First-principles data

Q: What does DFT (LDA) give for Ti3W2Rh (I4/mmm) (I4/mmm order with 56% unlike pairs)?
A: The density of states within about 0.4 eV of the Fermi energy is 0.891 states/eV per atom.

Task: estimate the DFT (PBEsol) result for Ti3RuCoCu (I4/mmm) (I4/mmm order with 100% unlike pairs).
Answer: calculated VBM–CBM gap 0.00 eV

Task: estimate the SevenNet-0 (machine-learned potential) result for Ni2AuIn2 (P3m1).
Answer: volume per atom 17.4 Å^3/atom

Q: What does DFT (r2SCAN) give for Pb2GeTe4 (P2_1/m)?
A: The formation energy is -0.23 eV atom⁻¹.

Q: What does DFT (r2SCAN) give for Al2GeO (I-42d)?
A: The density of states within about 0.2 eV of the Fermi energy is 0.057 states/eV per atom.

Q: What does DFT (r2SCAN) give for La2Mn17 (R-3m) (remark: doubtful: it includes the strain energy of another functional's geometry)?
A: The formation energy is 0.32 eV atom⁻¹.

Task: estimate the vdW-DF-cx result for Ca2W2N5 (C2/m) (on the lattice of Sr2W2N5).
Answer: density of states within about 0.2 eV of the Fermi energy 0.205 states/eV per atom

Task: estimate the DFT (PBEsol) result for KHg4Bi3 (P4/mmm).
Answer: density of states within about 0.2 eV of the Fermi energy 0.406 states/eV per atom

Task: estimate the DFT (PBEsol) result for CrSn12 (Im-3).
Answer: density 7.418 g/cm³, nearest-neighbor distance averaged over all atoms 3.102 angstrom, unit cell dimension a 8.711 angstrom and mean distance between the tin site and the 11 closest atoms 3.254 angstrom

In the lab, C13H9BrN2O2S (P21/c) shows a = 4.422, b = 28.141, c = 10.335 Å (294 K, X-ray diffraction, on the paper's own axes).
Q: What does r2SCAN+D3(BJ) give for C13H9BrN2O2S (P2_1/c)?
A: The unit cell dimension a is 4.217 angstrom, the cell parameter along the b axis is 28.18 angstrom, the c-axis length is 10.24 angstrom, the density is 1.853 g/cm³, the nearest-neighbor distance averaged over all atoms is 1.228 angstrom and the conventional-cell β is 96.61 °.

Q: What does HSE06@PBE give for Ga2SeS (R3m) (+2% biaxial strain in the (0001) plane, other dimensions held)?
A: The calculated VBM–CBM gap is 1.64 eV.

Q: What does PET-OMat-S (machine-learned potential) give for Fe6AlSi (P-6m2) (remark: without LO-TO splitting)?
A: The highest-frequency Γ mode without LO–TO splitting is 373 cm⁻¹.

Task: estimate the PET-MAD-S 1.6 (machine-learned potential) result for Zr2Ti2Ru3N7 (R3m) (-0.5% biaxial strain in the (0001) plane).
Answer: E_strain 0.771 meV/atom and direction-averaged in-plane stress σ_ip (positive for tension) -2.498 GPa

Q: What does DFT (PBEsol) give for PdIrNi2Ge2 (P-6m2)?
A: The formation energy is -0.23 eV atom⁻¹.

Q: What does DFT (PBEsol) give for Au5Zn4Al (P4/mmm)?
A: The wavenumber of the lowest-lying optical phonon at the Brillouin zone centre (negative if imaginary) is 34.05 cm⁻¹.

Q: What does DFT (r2SCAN) give for V6AlSn (P3)?
A: The calculated VBM–CBM gap is 0.00 eV.

Task: estimate the hybrid DFT (HSE06) result for ordered SrHf0.5Ti0.5O3 (I4/m).
Answer: volume per atom 12.7 Å^3/atom

Task: estimate the MACE-MPA-0 (machine-learned potential) result for ordered CdS0.8Se0.2 (I4/m) (+2% uniaxial strain along [001]).
Answer: volume per atom 21.6 Å^3/atom

Q: What does DFT (r2SCAN) give for KAgCl3 (C2/c)?
A: The minimum nearest-neighbour distance for Ag is 2.366 angstrom.

Task: estimate the DFT (r2SCAN) result for Zn2Si2AsP2Sb (P1).
Answer: electron effective mass 0.26 m0

Q: What does DFT (r2SCAN) give for K2ZrTaO6 (Fm-3m) (+2.25% biaxial strain in the (001) plane, other dimensions held)?
A: The nearest-neighbor distance averaged over all atoms is 2.200 angstrom, the shortest O–neighbor distance in the first coordination shell is 1.990 angstrom and the longest O–X distance (X = first-shell neighbor) is 2.156 angstrom.

Task: estimate the SevenNet-0 (machine-learned potential) result for Mg4GaPb5 (P4/mmm).
Answer: modulus of rigidity (Hill average) 3.95 GPa, polycrystalline Young's modulus (Hill) 11.46 GPa, elastic constant C11 43.33 GPa, elastic constant C12 37.09 GPa, elastic constant C13 38.31 GPa and elastic constant C33 40.94 GPa

Q: What does hybrid DFT (HSE06) give for AgAl3As2Se2 (P-4m2)?
A: The calculated VBM–CBM gap is 2.08 eV.

Task: estimate the optB88-vdW result for ordered MgSn0.5Si0.5N2 (I-42m) (at 3 GPa).
Answer: directionally averaged hole effective mass (harmonic mean) 1.401 m0